{"formula": "Ir3Ge7-type Mo3Sb7", "xc": "r2SCAN+rVV10", "ΔEf [eV/atom]": -0.02}
{"formula": "CsHoZnTe3", "sg": "Cmcm", "xc": "MS2", "ΔEf [eV/atom]": -1.12}
{"formula": "Ba2B10O17", "sg": "P-1", "xc": "rVV10", "ΔEf [eV/atom]": -2.70}
{"formula": "LiBa4Ta3O12", "sg": "P63mc", "xc": "HSE06 hybrid DFT", "ΔEf [eV/atom]": -3.06}
{"formula": "alpha-InCl", "sg": "P213", "xc": "optB88-vdW", "ΔEf [eV/atom]": -1.05, "measured": "formation enthalpy = -186.2 kJ/mol, or -0.9649 eV/atom (298.15 K)"}
{"formula": "α-CdSO4", "xc": "PET-MAD (a learned potential that was trained on r2SCAN), at its own relaxed structure and not DFT's", "ΔEf [eV/atom]": -1.53, "measured": "formation enthalpy = -933 kJ/mol (orthorhombic, 298 K)"}
{"formula": "BiCdO2Cl", "sg": "P21/m", "xc": "LAK", "ΔEf [eV/atom]": -1.47}
{"formula": "LBO (LiB3O5)", "sg": "Pna21", "xc": "SCAN", "ΔEf [eV/atom]": -2.62, "measured": "formation enthalpy = -2335.9 kJ/mol, or -2.69 eV/atom (orthorhombic, 298 K)"}
{"formula": "ferroelectric Sn2P2S6", "xc": "BEEF-vdW", "ΔEf [eV/atom]": -0.39}
{"formula": "pyrochlore La2Hf2O7", "sg": "Fd-3m", "xc": "BEEF-vdW", "ΔEf [eV/atom]": -3.59}
{"formula": "NaBrO3", "sg": "P213", "xc": "revPBE+D3", "ΔEf [eV/atom]": -0.58, "measured": "formation enthalpy = -334.1 kJ/mol (298.15 K, National Bureau of Standards evaluation of thermochemical measurements)"}
{"formula": "TlAgSe2", "sg": "P-31m", "xc": "PBE0", "ΔEf [eV/atom]": 0.04}
{"formula": "BaNd2ZnO5", "sg": "I4/mcm", "xc": "HSEsol", "ΔEf [eV/atom]": -2.95}
{"formula": "AlB2-type MgB2", "sg": "P6/mmm", "xc": "HSE06 hybrid DFT", "ΔEf [eV/atom]": -0.13, "measured": "formation enthalpy = -51.5 kJ/mol (calorimetry)"}
{"formula": "GdPt", "sg": "Pnma", "xc": "LAK", "ΔEf [eV/atom]": -1.27, "measured": "formation enthalpy = -218.6 kJ/mol (powder, direct synthesis calorimetry)"}
{"formula": "rhombohedral Bi2Te3", "xc": "GGA-PBE", "ΔEf [eV/atom]": -0.24, "measured": "formation enthalpy = -77.4 kJ/mol (298 K)"}
{"formula": "RuGa2", "sg": "Fddd", "xc": "revPBE", "ΔEf [eV/atom]": -0.37, "measured": "formation enthalpy = -123 kJ/mol, or -0.4249 eV/atom (powder, high-temperature direct synthesis calorimetry)"}
{"formula": "perovskite MgNi3C", "xc": "revTPSS", "ΔEf [eV/atom]": -0.10}
{"formula": "hübnerite (MnWO4)", "xc": "PBE+D3", "remark": "D3 may have made this false", "ΔEf [eV/atom]": -2.01, "measured": "formation enthalpy = -1305 kJ/mol (monoclinic, 298 K)"}
{"formula": "iseite (Mn2Mo3O8)", "xc": "DFT-LDA", "ΔEf [eV/atom]": -2.02}
{"formula": "rutile-type RuO2", "xc": "HSE06 hybrid DFT", "ΔEf [eV/atom]": -1.09, "measured": "formation enthalpy = -305 kJ/mol"}
{"formula": "BaCuTeF", "sg": "P4/nmm", "xc": "revPBE+D3", "ΔEf [eV/atom]": -1.88}
{"formula": "InI", "sg": "Cmcm", "xc": "vdW-DF2", "ΔEf [eV/atom]": -0.69, "measured": "formation enthalpy = -27.8 kcal/mol, or -0.603 eV/atom (298 K)"}
{"formula": "scheelite-type SrMoO4", "sg": "I41/a", "xc": "r2SCAN+D4", "ΔEf [eV/atom]": -2.80, "measured": "formation enthalpy = -370 kcal/mol (298 K)"}
{"formula": "zircon-type YPO4", "xc": "vdW-DF3-opt2", "ΔEf [eV/atom]": -3.21}
{"formula": "smithsonite (ZnCO3)", "sg": "R-3c", "xc": "r2SCAN meta-GGA", "ΔEf [eV/atom]": -1.57, "measured": "formation enthalpy = -810.7 kJ/mol, or -1.68 eV/atom (298 K)"}
{"formula": "HgTe", "sg": "F-43m", "xc": "optB88-vdW", "ΔEf [eV/atom]": -0.07, "measured": "formation enthalpy = -33.9 kJ/mol (298 K)"}
{"formula": "Mn3Si", "sg": "Fm-3m", "xc": "HSE06 hybrid DFT", "ΔEf [eV/atom]": -0.03, "measured": "formation enthalpy = -114 kJ/mol (298 K)"}
{"formula": "MnI2", "sg": "P-3m1", "xc": "revTPSS", "remark": "it relaxed far from the starting structure", "ΔEf [eV/atom]": -0.48, "measured": "formation enthalpy = -59.3 kcal/mol, or -0.857 eV/atom (298 K)"}
{"formula": "MgCu2-type ScAl2", "xc": "r2SCAN meta-GGA", "ΔEf [eV/atom]": -0.53, "measured": "formation enthalpy = -141.6 kJ/mol (reaction calorimetry)"}
{"formula": "rock-salt BaSe", "sg": "Fm-3m", "xc": "r2SCAN meta-GGA", "ΔEf [eV/atom]": -2.36, "measured": "formation enthalpy = -89 kcal/mol (298.15 K)"}
{"formula": "ZrIrSn", "sg": "P-62c", "xc": "B3LYP", "ΔEf [eV/atom]": -0.85}